vulcanite copper monotelluride [Pmmn, No. 59]; r2SCAN+D3(BJ); a-axis lattice constant: 3.205 Å; lattice parameter b: 3.974 Å; cell length c: 7.040 Å; ρ_calc: 7.081 g/cm^3; average nearest-neighbor distance ⟨dNN⟩: 2.582 Å [experimental value: a = 3.154, b = 4.093, c = 6.962 Å (vulcanite, orthorhombic Pmmn, on the paper's own axes), density 7.09 g/cm³ (orthorhombic, 298 K)]
In2N3Sc [Immm, No. 71]; DFT-r2SCAN; a-axis lattice constant: 3.269 Å; lattice parameter b: 4.651 Å; cell length c: 9.711 Å; ρ_calc: 7.122 g/cm^3; average nearest-neighbor distance ⟨dNN⟩: 2.285 Å
Mg2STe [P3m1], +2.25% biaxial strain in the (0001) plane; DFT-r2SCAN; a-axis lattice constant: 4.382 Å; cell length c: 6.838 Å; ρ_calc: 3.041 g/cm^3; average nearest-neighbor distance ⟨dNN⟩: 2.551 Å; shortest Mg nearest-neighbour distance: 2.440 Å; maximum first-shell bond length around magnesium: 2.814 Å
In2TlAl2Sb5 [Imm2], at 3 GPa; DFT-r2SCAN; a-axis lattice constant: 4.464 Å; lattice parameter b: 22.31 Å; cell length c: 6.285 Å; ρ_calc: 5.819 g/cm^3; average nearest-neighbor distance ⟨dNN⟩: 2.689 Å; shortest Sb nearest-neighbour distance: 2.623 Å
HfS2Se2Ta [P2/m, No. 10]; r2SCAN+D3(BJ); a-axis lattice constant: 6.093 Å; lattice parameter b: 3.534 Å; cell length c: 6.152 Å; ρ_calc: 7.290 g/cm^3; average nearest-neighbor distance ⟨dNN⟩: 2.528 Å; mean Ta–neighbor distance (6 nearest neighbors): 2.520 Å
Fe2MnNi [I4/mmm, No. 139], (001) biaxial strain, ε = -1%; DFT-PBEsol (remark: doubtful); a-axis lattice constant: 3.420 Å; cell length c: 7.219 Å; ρ_calc: 8.862 g/cm^3; average nearest-neighbor distance ⟨dNN⟩: 2.418 Å; shortest Fe nearest-neighbour distance: 2.418 Å; maximum first-shell bond length around iron: 2.486 Å
Ta2PdSi2 [Immm]; DFT-r2SCAN; a-axis lattice constant: 3.772 Å; lattice parameter b: 5.196 Å; cell length c: 7.652 Å; ρ_calc: 11.61 g/cm^3; average nearest-neighbor distance ⟨dNN⟩: 2.478 Å; mean Ta–neighbor distance (15 nearest neighbors): 2.961 Å
GaIn3N7Sc3 [R3m, No. 160]; DFT-r2SCAN; a-axis lattice constant: 3.208 Å; cell length c: 54.80 Å; ρ_calc: 6.601 g/cm^3; average nearest-neighbor distance ⟨dNN⟩: 2.249 Å